First-principles data

When Sr6SeSTe4 (space group C2/m) is calculated with DFT (PBEsol), the directionally averaged hole effective mass (harmonic mean) is 0.371 m0, the modulus of rigidity (Hill average) is 24.40 GPa, the modulus of elasticity (Hill average) is 60.66 GPa, the maximum phonon frequency at Γ (simulation cell) is 191.0 cm⁻¹, the energy of mixing ΔE_mix (reference states: Sr3SeTe2 and Sr3STe2, both in space group P-3m1) is 1.084 meV atom⁻¹ and the VRH Poisson's ratio is 0.243.
When triclinic CuSnF6 (space group P-1, triclinic) (-4.5% uniaxial strain along [010]) is calculated with r2SCAN meta-GGA, the atomic volume is 12.7 Å³/atom. Measurements on unstrained CuSnF6 (P-1) find a volume of 13.44 Å³/atom (diffraction).
We ran r2SCAN meta-GGA on IrPtAl2 (space group Cmmm) and found that its formation energy from the elements is -1.01 eV atom⁻¹.
We ran PBE0 on rhombohedral Ga5Al2P3Sb4 (space group R3m, rhombohedral) (at 3 GPa) and found that its calculated energy gap is 0.86 eV.
We ran DFT (PBEsol) on Ga2SeI4 (space group I4/mmm) and found that its lowest zone-centre optic mode frequency (negative when imaginary) is 23.35 cm⁻¹.
We ran r2SCAN meta-GGA on zinc-blende CdS (-2% uniaxial strain along [110]) and found that its ρ is 4.740 g/cm³, its average nearest-neighbor distance is 2.542 angstrom, its shortest center-to-vertex distance in the Cd coordination polyhedron is 2.542 angstrom, its distance from cadmium to the furthest atom in its first coordination sphere is 2.544 angstrom and its avg. transverse strain εT is 0.721 %. Experimentally, unstrained CdS (cubic, F-43m) has a density of 4.82 g/cm³.
When tetragonal LaScPt2Zn (space group I-4m2, tetragonal) (on the lattice of SrScPt2Zn) is calculated with DFT (PBEsol), the mean density of states in a window of roughly ±0.2 eV centred on EF is 0.741 states/eV per atom, the Drude plasma energy ħω_p averaged over directions is 3.816 eV, the ωp (basal plane) is 3.960 eV, the c-axis Drude plasma frequency is 3.511 eV, the mean ρ0 × λ over crystal directions is 13.36 10⁻¹⁶ Ω m² and the in-plane ρ0 × λ (⊥ c) is 12.12 10⁻¹⁶ Ω m².
When cubic TaV3 (space group Fm-3m, cubic) is calculated with DFT (PBEsol), the room-temperature resistivity is 27.2 μΩ-cm.